formula  space group  functional  average volume per atom [Å³/atom]  experiment
intermetallic Ti6BeGa2  P-62m, No. 189  DFT-r2SCAN  15.8  -
ThCl4  I41/amd  r2SCAN+rVV10  27.0  volume 26.98 Å³/atom (diffraction)
intermetallic Zr3CdAl3  P-6m2, No. 187  DFT-r2SCAN  19.5  -
thallium molybdenum chloride Tl2MoCl5  I4/mcm, No. 140  r2SCAN+U+rVV10  27.3  -
Zn2BO3Br  R-3c, No. 167  DFT-r2SCAN  18.9  -
potassium gadolinium telluride KGdTe4  P4/nbm, No. 125  DFT-r2SCAN  34.8  volume 33.85 Å³/atom (diffraction)
K4BeSb2  R-3m  DFT-r2SCAN  40.6  -
LaSCl  Pnma  DFT-PBE  25.3  LaSCl (Pbcm): volume 28.01 Å³/atom (diffraction)
manganese nickel germanide MnNi6Ge  P4/mmm, No. 123  r2SCAN+rVV10  11.0  -
Bi4GeS7  P-3m1, No. 164  r2SCAN+D4  25.3  -
V2O5P  I41/amd, No. 141  r2SCAN+rVV10  11.1  -
mercury aluminum oxide HgAl2O4  I-4, No. 82  DFT-PBE  14.2  -
intermetallic Ca2Pb  Fm-3m, No. 225  DFT-r2SCAN  36.4  -
fergusonite NbTmO4  -  DFT-PBE  12.2  -
GaLiSi2N4  P21, No. 4  DFT-HSE06  9.9  -
titanium manganese nitride Ti3MnN  Pm-3m, No. 221  DFT-PBE  13.8  -